Formula, Symmetry, Functional, Remark, Result, measured
Y₆NiI₁₀, P1̄, r2SCAN+rVV10, -, dE_g/dP -95.3 meV/GPa; theoretical ∂Eg/∂(ln V) 2.07 eV; theoretical derivative of the smallest direct gap with respect to ln V 2.08 eV; hydrostatic bulk modulus 21.8 GPa, -
La₂MgVO₆, P2₁/c, r2SCAN+U, -, "dE_g/dP -10.8 meV/GPa; theoretical ∂Eg/∂(ln V) 1.67 eV; theoretical derivative of the smallest direct gap with respect to ln V 1.69 eV; volume dependence of the magnetic moment, ∂ln m/∂ln V 0.41; hydrostatic bulk modulus 155 GPa", -
Cu₆CrO₈, Pm3̄, r2SCAN+U, -, "dE_g/dP 2.8 meV/GPa; theoretical ∂Eg/∂(ln V) -0.46 eV; theoretical derivative of the smallest direct gap with respect to ln V -0.62 eV; volume dependence of the magnetic moment, ∂ln m/∂ln V 0.31; hydrostatic bulk modulus 164 GPa", -
ZnNiCr₄S₈, F4̄3m, DFT-r2SCAN, -, "dE_g/dP -21.6 meV/GPa; theoretical ∂Eg/∂(ln V) 2.00 eV; theoretical derivative of the smallest direct gap with respect to ln V 2.43 eV; volume dependence of the magnetic moment, ∂ln m/∂ln V 0.49; hydrostatic bulk modulus 92.3 GPa", -
Li₂(OH)Cl (dilithium hydroxide chloride), Pnma, DFT-r2SCAN, -, dE_g/dP 88.7 meV/GPa; theoretical ∂Eg/∂(ln V) -2.09 eV; theoretical derivative of the smallest direct gap with respect to ln V -2.23 eV; hydrostatic bulk modulus 23.6 GPa, -
CsSbO(OH)4, P-1, DFT-r2SCAN, -, dE_g/dP 83.5 meV/GPa; theoretical ∂Eg/∂(ln V) -2.11 eV; theoretical derivative of the smallest direct gap with respect to ln V -1.82 eV; hydrostatic bulk modulus 25.3 GPa, -
Mn₂Ti₃Nb(PO₄)₆, R3, r2SCAN+U, -, "dE_g/dP -20.9 meV/GPa; theoretical ∂Eg/∂(ln V) 2.73 eV; theoretical derivative of the smallest direct gap with respect to ln V 2.74 eV; volume dependence of the magnetic moment, ∂ln m/∂ln V 0.10; hydrostatic bulk modulus 131 GPa", -
cubic Sr₂NiIrO₆, -, r2SCAN+U, -, "dE_g/dP 0.5 meV/GPa; theoretical ∂Eg/∂(ln V) -0.08 eV; theoretical derivative of the smallest direct gap with respect to ln V 0.34 eV; volume dependence of the magnetic moment, ∂ln m/∂ln V 0.07; hydrostatic bulk modulus 154 GPa", -
K₂B₆H₆ (potassium closo-hexaborate), Fm3̄m, DFT-r2SCAN, -, dE_g/dP -47.8 meV/GPa; theoretical ∂Eg/∂(ln V) 0.86 eV; theoretical derivative of the smallest direct gap with respect to ln V 0.85 eV; hydrostatic bulk modulus 18.0 GPa, -
Sr3SbAs, Pmmn, r2SCAN+rVV10, -, dE_g/dP -32.7 meV/GPa; theoretical ∂Eg/∂(ln V) 1.17 eV; theoretical derivative of the smallest direct gap with respect to ln V 0.90 eV; hydrostatic bulk modulus 35.6 GPa, -
RbAsF₆ (rubidium hexafluoroarsenate(V)), R3̄, DFT-r2SCAN, -, dE_g/dP 98.3 meV/GPa; theoretical ∂Eg/∂(ln V) -1.77 eV; theoretical derivative of the smallest direct gap with respect to ln V -1.77 eV; hydrostatic bulk modulus 18.1 GPa, -
YInWO₆, P4₂nm, DFT-r2SCAN, -, dE_g/dP 14.5 meV/GPa; theoretical ∂Eg/∂(ln V) -2.63 eV; theoretical derivative of the smallest direct gap with respect to ln V -2.63 eV; hydrostatic bulk modulus 181 GPa, -
NiNb₂Te₂O₁₀, P1̄, r2SCAN+U, -, "dE_g/dP -27.4 meV/GPa; theoretical ∂Eg/∂(ln V) 1.85 eV; theoretical derivative of the smallest direct gap with respect to ln V 1.94 eV; volume dependence of the magnetic moment, ∂ln m/∂ln V 0.01; hydrostatic bulk modulus 67.6 GPa", -
FeV₃(PO₄)₆, R3, r2SCAN+U, -, "dE_g/dP 13.1 meV/GPa; theoretical ∂Eg/∂(ln V) -0.82 eV; theoretical derivative of the smallest direct gap with respect to ln V -0.71 eV; volume dependence of the magnetic moment, ∂ln m/∂ln V 0.00; hydrostatic bulk modulus 62.7 GPa", -
SrAg₂GeSe₄, I222, r2SCAN+rVV10, -, dE_g/dP -51.3 meV/GPa; theoretical ∂Eg/∂(ln V) 2.12 eV; theoretical derivative of the smallest direct gap with respect to ln V 2.12 eV; hydrostatic bulk modulus 41.3 GPa, -
C₇H₁₃N₃O₃, P2₁, r2SCAN+rVV10, -, dE_g/dP -56.5 meV/GPa; theoretical ∂Eg/∂(ln V) 0.80 eV; theoretical derivative of the smallest direct gap with respect to ln V 0.66 eV; hydrostatic bulk modulus 14.2 GPa, -
SrCa5S6, C2/m, DFT-r2SCAN, -, dE_g/dP -37.1 meV/GPa; theoretical ∂Eg/∂(ln V) 2.21 eV; theoretical derivative of the smallest direct gap with respect to ln V 1.39 eV; hydrostatic bulk modulus 59.5 GPa, -
Sm(NO₃)₃·6H₂O, P1̄, r2SCAN+rVV10, 4f levels left out, dE_g/dP 4.2 meV/GPa; theoretical ∂Eg/∂(ln V) -0.08 eV; theoretical derivative of the smallest direct gap with respect to ln V -0.08 eV; hydrostatic bulk modulus 19.9 GPa, -
NaTi₂Cl₆, C2/m, r2SCAN+U, -, "dE_g/dP 31.2 meV/GPa; theoretical ∂Eg/∂(ln V) -0.75 eV; theoretical derivative of the smallest direct gap with respect to ln V -0.82 eV; volume dependence of the magnetic moment, ∂ln m/∂ln V 0.03; hydrostatic bulk modulus 24.0 GPa", -
Rb4H4Te2O10·10H2O, P-1, DFT-r2SCAN, -, dE_g/dP 105 meV/GPa; theoretical ∂Eg/∂(ln V) -2.98 eV; theoretical derivative of the smallest direct gap with respect to ln V -3.14 eV; hydrostatic bulk modulus 28.2 GPa, -
CaZrTeO₆, P312, DFT-r2SCAN, -, dE_g/dP 22.0 meV/GPa; theoretical ∂Eg/∂(ln V) -2.00 eV; theoretical derivative of the smallest direct gap with respect to ln V -1.23 eV; hydrostatic bulk modulus 90.6 GPa, -
Ca₂Ti₂SnO₈, C2/m, DFT-r2SCAN, -, dE_g/dP 8.2 meV/GPa; theoretical ∂Eg/∂(ln V) -1.06 eV; hydrostatic bulk modulus 130 GPa, -
C5H7N3OS2, P-1, r2SCAN+rVV10, -, dE_g/dP -132 meV/GPa; theoretical ∂Eg/∂(ln V) 1.89 eV; theoretical derivative of the smallest direct gap with respect to ln V 1.86 eV; hydrostatic bulk modulus 14.4 GPa, -
SrSnWO6, P-31c, DFT-r2SCAN, -, dE_g/dP 10.9 meV/GPa; theoretical ∂Eg/∂(ln V) -0.92 eV; theoretical derivative of the smallest direct gap with respect to ln V -1.22 eV; hydrostatic bulk modulus 84.1 GPa, -
C6H4AgN3O3, P-1, r2SCAN+rVV10, -, dE_g/dP -61.3 meV/GPa; theoretical ∂Eg/∂(ln V) 1.49 eV; theoretical derivative of the smallest direct gap with respect to ln V 1.15 eV; hydrostatic bulk modulus 24.3 GPa, -
NaBaPdH₃, P6₃/mmc, DFT-r2SCAN, -, dE_g/dP 27.6 meV/GPa; theoretical ∂Eg/∂(ln V) -1.06 eV; theoretical derivative of the smallest direct gap with respect to ln V -1.34 eV; hydrostatic bulk modulus 38.3 GPa, -
EuClF (europium(II) chloride fluoride), P4/nmm, DFT-r2SCAN, -, "dE_g/dP -59.0 meV/GPa; theoretical ∂Eg/∂(ln V) 3.30 eV; theoretical derivative of the smallest direct gap with respect to ln V 3.23 eV; volume dependence of the magnetic moment, ∂ln m/∂ln V 0.01; hydrostatic bulk modulus 55.9 GPa", -
Mg3Si2O5(OH)4, P63cm, r2SCAN+rVV10, -, dE_g/dP 20.1 meV/GPa; theoretical ∂Eg/∂(ln V) -1.35 eV; theoretical derivative of the smallest direct gap with respect to ln V -1.35 eV; hydrostatic bulk modulus 67.2 GPa, -
Ba₂CaB₆O₁₂, R3̄, DFT-r2SCAN, -, dE_g/dP 103 meV/GPa; theoretical ∂Eg/∂(ln V) -4.90 eV; theoretical derivative of the smallest direct gap with respect to ln V -5.65 eV; hydrostatic bulk modulus 47.7 GPa, -
C₇H₄OCl₂, P2₁, r2SCAN+rVV10, -, dE_g/dP -188 meV/GPa; theoretical ∂Eg/∂(ln V) 2.22 eV; theoretical derivative of the smallest direct gap with respect to ln V 1.95 eV; hydrostatic bulk modulus 11.8 GPa, -
Ga2O3, P63/mmc, DFT-r2SCAN, -, dE_g/dP 43.3 meV/GPa; theoretical ∂Eg/∂(ln V) -9.28 eV; theoretical derivative of the smallest direct gap with respect to ln V -9.28 eV; hydrostatic bulk modulus 214 GPa, "Ga2O3 (C2/m): bulk modulus 182.6 GPa (single crystal, resonant ultrasound spectroscopy)"
ordered Sn₀.₈₇₅Ge₀.₁₂₅O₂, Immm, DFT-r2SCAN, -, dE_g/dP 52.3 meV/GPa; theoretical ∂Eg/∂(ln V) -10.7 eV; hydrostatic bulk modulus 206 GPa, -